First-principles data

We ran DFT-PBEsol on a neutral manganese vacancy in HgMnF6 (mercury manganese fluoride) (R-3, no. 148) (calculated in a cell of 32 atoms) and found that its calculated width of the largest electronic gap close to EF is 1.130 eV and its calculated energy separation between the highest filled and lowest empty states is 0.000 eV.
When a neutral O vacancy (2-fold site) in ZnV2O6 (Amm2) (36-atom cell) is calculated with DFT (LDA) (remark: doubtful: the moment doesn't fit the electron count, so bands are partly filled on this k-mesh), the calculated width of the largest electronic gap close to EF is 1.065 eV and the calculated energy separation between the highest filled and lowest empty states is 0.000 eV. Experimentally, undoped ZnV2O6 (C2/m) has a band gap of 2.09 eV (powder, diffuse reflectance).
We ran DFT-HSE06 on chalcopyrite-type zinc germanium diphosphide and found that its calculated width of the largest electronic gap close to EF is 1.900 eV and its calculated energy separation between the highest filled and lowest empty states is 1.900 eV. Experiment gives it a band gap of 2.2 eV.
We ran DFT (LDA) on neutral antisite zinc on the cadmium sublattice in Cd2SSe4Zn3 (C2, no. 5) (calculated in a cell of 40 atoms) and found that its calculated width of the largest electronic gap close to EF is 0.881 eV and its calculated energy separation between the highest filled and lowest empty states is 0.881 eV.
We ran DFT-HSE06 on ilmenite NiTiO3 (R-3) (remark: not the ground state) and found that its calculated width of the largest electronic gap close to EF is 3.940 eV, its calculated energy separation between the highest filled and lowest empty states is 3.940 eV and its largest on-site spin moment is 1.713 μB. As measured, NiTiO3 (R-3) has an ordered moment of 2.25 μB (ilmenite, for Ni).
We ran DFT-HSE06 on chromium substituting for manganese in FrMnF3 (francium manganese fluoride) (Pm-3m, no. 221) (1 of 6 replaced) and found that its calculated width of the largest electronic gap close to EF is 4.244 eV, its calculated energy separation between the highest filled and lowest empty states is 4.244 eV, its total spin moment ms of the cell is 1 μB and its largest on-site spin moment is 4.429 μB.
We ran DSH on chlorine substituting for iodine (next to 3 Mg) in Mg2VI6 (magnesium vanadium iodide) (P-1, no. 2) (1 of 24 replaced) and found that its calculated width of the largest electronic gap close to EF is 4.972 eV, its calculated energy separation between the highest filled and lowest empty states is 4.972 eV, its total spin moment ms of the cell is 12 μB and its largest on-site spin moment is 2.731 μB.
We ran DFT-r2SCAN on a neutral lithium vacancy in K2NaLiTe2 (potassium sodium lithium telluride) (P-4m2, no. 115) (calculated in a cell of 48 atoms) and found that its calculated width of the largest electronic gap close to EF is 2.875 eV and its calculated energy separation between the highest filled and lowest empty states is 0.000 eV.
We ran DFT-r2SCAN on a neutral Cu interstitial in Mg2ZnN2 (C2/m) (40-atom cell) and found that its calculated width of the largest electronic gap close to EF is 0.592 eV and its calculated energy separation between the highest filled and lowest empty states is 0.000 eV.
When germanium substituting for phosphorus (6-fold site) in CsRbAuP (cesium rubidium gold phosphide) (Amm2, no. 38) (1 of 8 replaced) is calculated with DFT-HSE06, the calculated width of the largest electronic gap close to EF is 0.832 eV, the calculated energy separation between the highest filled and lowest empty states is 0.832 eV, the total spin moment ms of the cell is 1 μB and the largest on-site spin moment is 0.246 μB.
When lutetium substituting for gadolinium in zircon gadolinium orthovanadate (1 of 6 replaced) is calculated with r²SCANh, the calculated width of the largest electronic gap close to EF is 4.221 eV, the calculated energy separation between the highest filled and lowest empty states is 4.221 eV, the total spin moment ms of the cell is 35 μB and the largest on-site spin moment is 6.949 μB.
When AsBiMnO5 (P-1, no. 2) is calculated with HISS, the calculated width of the largest electronic gap close to EF is 4.779 eV, the calculated energy separation between the highest filled and lowest empty states is 4.779 eV and the largest on-site spin moment is 4.431 μB.
We ran vdW-DF2 on I substituting for Se (site 8 of 8) in In5Ga3Se8 (Pm) (1 in 16) and found that its calculated width of the largest electronic gap close to EF is 0.321 eV and its calculated energy separation between the highest filled and lowest empty states is 0.000 eV.
We ran DFT (LDA) on a neutral germanium vacancy (6-fold site) in Ge2O8TiZr (Cm, no. 8) (calculated in a cell of 36 atoms) and found that its calculated width of the largest electronic gap close to EF is 1.789 eV and its calculated energy separation between the highest filled and lowest empty states is 0.000 eV.
When a neutral Cl vacancy (next to 3 Cd) in a sheet of MgCd2Cl6 (27-atom cell) is calculated with MS1, the calculated width of the largest electronic gap close to EF is 2.557 eV and the calculated energy separation between the highest filled and lowest empty states is 0.791 eV.
We ran DFT-HSE06 on hafnium substituting for tantalum in NaBa3TaO6 (sodium barium tantalum oxide) (R-3c, no. 167) (1 of 4 replaced) and found that its calculated width of the largest electronic gap close to EF is 4.793 eV, its calculated energy separation between the highest filled and lowest empty states is 0.000 eV, its total spin moment ms of the cell is 1 μB and its largest on-site spin moment is 0.136 μB.
We ran DD-r²SCANH on hafnium substituting for lutetium (site 2 of 2) in X1-lutetium monosilicate (1 of 8 replaced) and found that its calculated width of the largest electronic gap close to EF is 5.129 eV, its calculated energy separation between the highest filled and lowest empty states is 2.576 eV and its total spin moment ms of the cell is 1 μB. When undoped Lu2SiO5 (C2/c) is measured, the optical gap is 6.6 eV (8 K).
When Zr substituting for Mo in scheelite-type BaMoO4 (I41/a) (1 in 4) is calculated with AM05, the calculated width of the largest electronic gap close to EF is 3.538 eV and the calculated energy separation between the highest filled and lowest empty states is 0.125 eV. In the lab, undoped BaMoO4 (scheelite, I41/a) shows an optical gap of 4.3 eV (powder, solid-state synthesis at 900 C, crystallite size 154 nm, UV-Vis absorption).
We ran rVV10 on tantalum substituting for nickel in O1-nickel(IV) oxide (1 of 9 replaced) and found that its calculated width of the largest electronic gap close to EF is 0.534 eV.
We ran HSE06+D3(BJ) on Sn4PtS10 (P-3m1) and found that its calculated width of the largest electronic gap close to EF is 1.598 eV and its calculated energy separation between the highest filled and lowest empty states is 1.598 eV.
When sulfur substituting for oxygen (site 1 of 2) in Ni2InTaO6 (nickel indium tantalum oxide) (R3, no. 146) (1 of 24 replaced) is calculated with DFT-r2SCAN, the calculated width of the largest electronic gap close to EF is 2.095 eV and the calculated energy separation between the highest filled and lowest empty states is 2.095 eV.
When Bi2TiO5 (Cmc21) is calculated with DFT-HSE06, the calculated width of the largest electronic gap close to EF is 3.870 eV and the calculated energy separation between the highest filled and lowest empty states is 3.870 eV.
We ran HSE06+D3(BJ) on Te substituting for Br in CuH6N2Br (C2/c) (16.7% Te) and found that its calculated width of the largest electronic gap close to EF is 2.253 eV, its calculated energy separation between the highest filled and lowest empty states is 0.874 eV, its total spin moment ms of the cell is 1 μB and its largest on-site spin moment is 0.295 μB.
When Ga5Al3N8 (gallium aluminum nitride) (R3m, no. 160) is calculated with HSEsol, the calculated width of the largest electronic gap close to EF is 3.409 eV and the calculated energy separation between the highest filled and lowest empty states is 3.409 eV.
We ran DFT-HSE06 on copper substituting for titanium in geikielite (magnesium titanium trioxide) (R-3, no. 148) (7.14% Cu substitution) (remark: doubtful: the cells may be in different spin or electronic states, so their differences needn't come from the stated change) and found that its calculated width of the largest electronic gap close to EF is 2.174 eV, its calculated energy separation between the highest filled and lowest empty states is 1.182 eV and its largest on-site spin moment is 0.521 μB. Measurements on undoped MgTiO3 (geikielite, R-3) find a band gap of 3.7 eV.
When a neutral fluorine vacancy in Rb2CaZnF6 (rubidium calcium zinc fluoride) (Fm-3m, no. 225) (calculated in a cell of 40 atoms) is calculated with r²SCAN+rVV10, the calculated width of the largest electronic gap close to EF is 3.894 eV and the calculated energy separation between the highest filled and lowest empty states is 1.188 eV.
When In3GaAl3P7 (indium gallium aluminum phosphide) (Imm2, no. 44) is calculated with DFT-PBEsol, the calculated width of the largest electronic gap close to EF is 1.219 eV and the calculated energy separation between the highest filled and lowest empty states is 1.219 eV.
We ran DFT-PBEsol on Ag2B2SSe3 (C2, no. 5) and found that its calculated width of the largest electronic gap close to EF is 1.504 eV and its calculated energy separation between the highest filled and lowest empty states is 1.504 eV.
We ran r²SCAN-L on MgS3Se3Zn5 (Cm, no. 8) and found that its calculated width of the largest electronic gap close to EF is 2.103 eV and its calculated energy separation between the highest filled and lowest empty states is 2.103 eV.
When bismuth substituting for barium (site 1 of 2) in barium metatitanate (BaTiO3) (C2221, no. 20) (1 of 6 replaced) is calculated with DFT-HSE06, the calculated width of the largest electronic gap close to EF is 3.559 eV and the calculated energy separation between the highest filled and lowest empty states is 0.000 eV. In experiments on undoped BaTiO3 (perovskite, P4mm), the band gap is 3.3 eV (approximate).
When cadmium substituting for lithium in ferroelectric lithium metatantalate (1 of 8 replaced) is calculated with DFT-r2SCAN, the calculated width of the largest electronic gap close to EF is 3.934 eV and the calculated energy separation between the highest filled and lowest empty states is 0.000 eV. When undoped LiTaO3 (R3c) is measured, the band gap is 4.53 eV (powder, diffuse reflectance).
When bismuth substituting for tin in stannite-type copper cadmium tin selenide (1 of 4 replaced) is calculated with r²SCAN+D3(BJ)-ATM, the calculated width of the largest electronic gap close to EF is 0.271 eV and the calculated energy separation between the highest filled and lowest empty states is 0.000 eV. Measurements on undoped Cu2CdSnSe4 (I-42m) find a band gap of 0.96 eV.